First-principles data

According to PBE, orthorhombic Al2Ni2Nd3Ge (space group Cmcm) has a formation energy from the elements of -0.58 eV/atom.
At the PBE+D3(BJ) level, orthorhombic Al3B3N4P2 (space group Amm2) shows a formation energy from the elements of -0.24 eV/atom.
At the LAK level, KScHf2O6 (space group Amm2) shows a formation energy from the elements of -3.48 eV/atom.
At the LDA level, rhombohedral Ga2In3N4As (space group R3m) shows a formation energy from the elements of -0.31 eV/atom.
According to PET-OMat-S (machine-learned potential), monoclinic Al3AsSb2 (space group Cc) has a formation energy from the elements of -0.24 eV/atom.
According to PBE+U, perovskite CrInO3 has a formation energy from the elements of -2.13 eV/atom.
According to LDA, monoclinic Zn3HgSeSTe2 (space group Cm) has a formation energy from the elements of -0.37 eV/atom.
According to RPBE, tetragonal Sn2SrCaO6 (space group P4/mmm) (remark: doubtful: it includes the strain energy of another functional's geometry) has a formation energy from the elements of -1.87 eV/atom.
At the LDA level, tetragonal Sn2YNaO6 (space group P4/mmm) (remark: doubtful: it includes the strain energy of another functional's geometry) shows a formation energy from the elements of -2.21 eV/atom.
When TiHfO4 (orthorhombic alpha-PbO2 type, disordered, Pbcn) is measured, the formation enthalpy is -2034 kJ/mol, or -3.513 eV/atom (powder, 298 K, oxide-melt solution calorimetry with tabulated oxide enthalpies). According to LDA, monoclinic TiHfO4 (space group P2/c) (remark: doubtful: it includes the strain energy of another functional's geometry) has a formation energy from the elements of -3.59 eV/atom.
At the PET-OMat-S (machine-learned potential) level, tetragonal PdCoFe2 (space group P4/mmm) shows a formation energy from the elements of -0.02 eV/atom.
At the SevenNet-l3i5 (machine-learned potential) level, orthorhombic ZrCoN2Cl (space group F222) (remark: doubtful) shows a formation energy from the elements of -0.46 eV/atom.
According to r²SCAN, hexagonal HfSeTe (space group P-6m2) (remark: doubtful: it includes the strain energy of another functional's geometry) has a formation energy from the elements of -1.05 eV/atom.
According to PBE, triclinic In5Rh2Mn (space group P-1) has a formation energy from the elements of -0.15 eV/atom.
In the lab, ZrS2 (hexagonal, P-3m1) shows a formation enthalpy of -577.4 kJ/mol (298 K). At the r²SCAN level, tetragonal ZrS2 (space group P42/nmc) shows a formation energy from the elements of -1.60 eV/atom.
According to PET-MAD-S 1.6 (machine-learned potential), hexagonal NbVCP (space group P-6m2) has a formation energy from the elements of -0.83 eV/atom.
According to AM05, tetragonal RuZrSr2O6 (space group I4/m) (remark: doubtful: it includes the strain energy of another functional's geometry) has a formation energy from the elements of -2.63 eV/atom.
At the PBE level, Ge6O (space group P-31c) (remark: doubtful: it includes the strain energy of another functional's geometry) shows a formation energy from the elements of 0.13 eV/atom.
At the PBE level, trigonal Mg3S2Se (space group P3m1) shows a formation energy from the elements of -1.37 eV/atom.
According to PBE+D3(BJ), hexagonal MoTaS2Se2 (space group P-6m2) has a formation energy from the elements of -0.93 eV/atom.
At the PBEsol level, orthorhombic Sn2Ag5Zr (space group Pmm2) shows a formation energy from the elements of -0.09 eV/atom.
At the PBE+U level, monoclinic CrPtSr3O6 (space group C2/c) shows a formation energy from the elements of -2.44 eV/atom.
According to PBEsol, trigonal Zn2CdO3 (space group P3m1) has a formation energy from the elements of -1.28 eV/atom.
According to PBE, orthorhombic Zr3Pb2SrO9 (space group Amm2) has a formation energy from the elements of -2.74 eV/atom.
At the SevenNet-0 (machine-learned potential) level, rhombohedral ZnCdO2 (space group R-3m) shows a formation energy from the elements of -1.16 eV/atom.
According to WC, ScAg2In (space group Fm-3m) has a formation energy from the elements of -0.37 eV/atom.
At the TPSS level, orthorhombic PbTiBa2O6 (space group Amm2) (remark: doubtful: it includes the strain energy of another functional's geometry) shows a formation energy from the elements of -2.43 eV/atom.
According to MACE-MPA-0 (machine-learned potential), orthorhombic TaY3O7 (space group Cmcm) has a formation energy from the elements of -3.56 eV/atom.
At the BLYP level, triclinic TaSbO5 (space group P1) (P1 chemical order, 67% hetero-pairs) (remark: doubtful: it includes the strain energy of another functional's geometry) shows a formation energy from the elements of -2.10 eV/atom.
At the PET-MAD-S 1.6 (machine-learned potential) level, rhombohedral Al2AsSb (space group R3m) shows a formation energy from the elements of -0.40 eV/atom.
According to r²SCAN, orthorhombic Al3InTi4 (space group Cmmm) has a formation energy from the elements of -0.39 eV/atom.
At the PET-OMAD-S+D3(BJ) (machine-learned potential) level, Al4Se3S (space group P3m1) shows a formation energy from the elements of -0.66 eV/atom.